DFT results

- GaSe (gallium monoselenide), two-dimensional structure: DFT-LDA computed minimum direct energy gap 2.220 eV
- HfZr2O6 [P-3m1]: vdW-DF-cx computed minimum direct energy gap 3.593 eV
- Ge5Si [P3m1, no. 156]: hybrid DFT (HSE06) computed minimum direct energy gap 1.093 eV
- Al2GaInN4 [I-4, no. 82]: DFT (PBEsol) computed minimum direct energy gap 2.354 eV
- CdSnO3 [R32], +3% biaxial strain in the (0001) plane, other dimensions held: hybrid DFT (HSE06) computed minimum direct energy gap 1.922 eV; vs expt.: unstrained CdSnO3 (Pnma): optical gap = 3.0 eV (at an unstated temperature)
- B4 magnesium monoxide, biaxially strained by +1% in the (10-10) plane: HSE06@PBE computed minimum direct energy gap 4.964 eV; vs expt.: unstrained MgO (Fm-3m): band gap = 7.77 eV (reflectance)
- RbOH (rubidium hydroxide) [Cmcm, no. 63], shear strain of +4.5% between the [010] and [001] directions: TPSS (remark: doubtful: it relaxed to a cell whose proportions differ from the given one's by over 8%) computed minimum direct energy gap 3.244 eV
- SrH4O3 [Pmc2_1, no. 26], biaxially strained by +1.6% in the (100) plane: HSE06@PBE computed minimum direct energy gap 6.262 eV